{"formula": "TaInC2", "sg": "P63mc, No. 186", "xc": "PBEsol", "remark": "without LO-TO splitting", "maximum zone-center phonon frequency (no LO-TO splitting) [1/cm]": 854}
{"formula": "wurtzite ZnO", "sg": "P63mc", "case": "+1% uniaxial strain along [11-20]", "experiment": "ZnO (P63mc): highest zone-centre phonon 552 cm⁻¹ (the silent B1 mode, at 10 K, by inelastic neutron scattering, on a single crystal)", "xc": "PET-MAD-S 1.6 (machine-learned potential)", "remark": "without LO-TO splitting", "maximum zone-center phonon frequency (no LO-TO splitting) [1/cm]": 541}
{"formula": "GaInPAs", "sg": "Pmm2, No. 25", "case": "biaxially strained by -0.5% in the (100) plane", "xc": "PET-MAD-S 1.6+D3(BJ) (machine-learned potential)", "remark": "without LO-TO splitting", "maximum zone-center phonon frequency (no LO-TO splitting) [1/cm]": 328}
{"formula": "hydrophilite (calcium chloride)", "xc": "optB88-vdW", "remark": "without LO-TO splitting", "maximum zone-center phonon frequency (no LO-TO splitting) [1/cm]": 250}
{"formula": "MoWO6", "sg": "P4/mmm", "xc": "PBE", "remark": "without LO-TO splitting", "maximum zone-center phonon frequency (no LO-TO splitting) [1/cm]": 967}
{"formula": "AlInSb2", "sg": "Pmn21, No. 31", "case": "biaxially strained by +1.5% in the (100) plane", "xc": "PBEsol", "remark": "without LO-TO splitting", "maximum zone-center phonon frequency (no LO-TO splitting) [1/cm]": 294}
{"formula": "ZnMgO2", "sg": "P3m1, No. 156", "xc": "PBE+D3(BJ)", "remark": "without LO-TO splitting", "maximum zone-center phonon frequency (no LO-TO splitting) [1/cm]": 533}
{"formula": "ZrWGe2Si2", "sg": "Amm2, No. 38", "xc": "PET-OMAD-S (machine-learned potential)", "remark": "without LO-TO splitting", "maximum zone-center phonon frequency (no LO-TO splitting) [1/cm]": 315}
{"formula": "SnSi2Ge3", "sg": "Imm2", "case": "-1.2% biaxial strain in the (001) plane", "xc": "MACE-MPA-0 (machine-learned potential)", "remark": "without LO-TO splitting", "maximum zone-center phonon frequency (no LO-TO splitting) [1/cm]": 307}
{"formula": "SnSi3", "sg": "P-4m2", "xc": "LDA", "remark": "without LO-TO splitting", "maximum zone-center phonon frequency (no LO-TO splitting) [1/cm]": 465}
{"formula": "chalcopyrite lithium gallium selenide", "xc": "PBEsol", "remark": "without LO-TO splitting", "maximum zone-center phonon frequency (no LO-TO splitting) [1/cm]": 343}
{"formula": "Sc2O2Te", "sg": "I4/mmm, No. 139", "xc": "SevenNet-0 (machine-learned potential)", "remark": "without LO-TO splitting", "maximum zone-center phonon frequency (no LO-TO splitting) [1/cm]": 452}
{"formula": "AlCu", "sg": "P4/mmm", "xc": "PBE", "remark": "without LO-TO splitting", "maximum zone-center phonon frequency (no LO-TO splitting) [1/cm]": 249}
{"formula": "wurtzite aluminum arsenide", "experiment": "AlAs (zinc blende, F-43m): highest zone-centre phonon 363 cm⁻¹ (Raman)", "xc": "r²SCAN", "remark": "without LO-TO splitting", "maximum zone-center phonon frequency (no LO-TO splitting) [1/cm]": 367}
{"formula": "2H-CuGaO2", "sg": "P63/mmc", "case": "+0.8% biaxial strain in the (0001) plane", "experiment": "unstrained CuGaO2 (rhombohedral delafossite, R-3m): highest zone-centre phonon 729 cm⁻¹ (Raman spectroscopy)", "xc": "AM05", "remark": "without LO-TO splitting", "maximum zone-center phonon frequency (no LO-TO splitting) [1/cm]": 737}
{"formula": "VZnO3", "sg": "Cmcm, No. 63", "xc": "MACE-MPA-0 (machine-learned potential)", "remark": "without LO-TO splitting", "maximum zone-center phonon frequency (no LO-TO splitting) [1/cm]": 900}
{"formula": "Au2Cs2Br5F", "sg": "Fmm2, No. 42", "xc": "PET-MAD-S 1.6 (machine-learned potential)", "remark": "without LO-TO splitting", "maximum zone-center phonon frequency (no LO-TO splitting) [1/cm]": 424}
{"formula": "AlYN2", "sg": "I41/amd, No. 141", "case": "at the lattice parameters of YScN2", "xc": "PBEsol", "remark": "without LO-TO splitting", "maximum zone-center phonon frequency (no LO-TO splitting) [1/cm]": 490}
{"formula": "PtS2", "sg": "P-3m1", "experiment": "PtS2 (P-3m1): highest zone-centre phonon 343 cm⁻¹ (film, Raman)", "xc": "r²SCAN+rVV10", "remark": "doubtful: it relaxed to a cell whose proportions differ from the given one's by over 8%; without LO-TO splitting", "maximum zone-center phonon frequency (no LO-TO splitting) [1/cm]": 344}
{"formula": "magnesium aluminate spinel", "sg": "Fd-3m, No. 227", "case": "(001) biaxial strain, ε∥ = -1.5%, ε⊥ = 0", "experiment": "unstrained MgAl2O4 (cubic spinel, Fd-3m): highest zone-centre phonon 768 cm⁻¹ (single crystal, confocal Raman)", "xc": "PBEsol", "remark": "without LO-TO splitting", "maximum zone-center phonon frequency (no LO-TO splitting) [1/cm]": 773}
{"formula": "calcium titanate", "sg": "R3m, No. 160", "xc": "PBE", "remark": "without LO-TO splitting", "maximum zone-center phonon frequency (no LO-TO splitting) [1/cm]": 614}
{"formula": "silicon dicarbide", "sg": "P-3m1, No. 164", "case": "biaxially strained by +0.5% in the (0001) plane", "xc": "PBEsol", "remark": "without LO-TO splitting", "maximum zone-center phonon frequency (no LO-TO splitting) [1/cm]": 1162}
{"formula": "BiNbLi2O6", "sg": "R3, No. 146", "xc": "MACE-MPA-0 (machine-learned potential)", "remark": "without LO-TO splitting", "maximum zone-center phonon frequency (no LO-TO splitting) [1/cm]": 675}
{"formula": "PtCoSi2Ge2", "sg": "R-3m, No. 166", "xc": "PET-OMat-S (machine-learned potential)", "remark": "without LO-TO splitting", "maximum zone-center phonon frequency (no LO-TO splitting) [1/cm]": 298}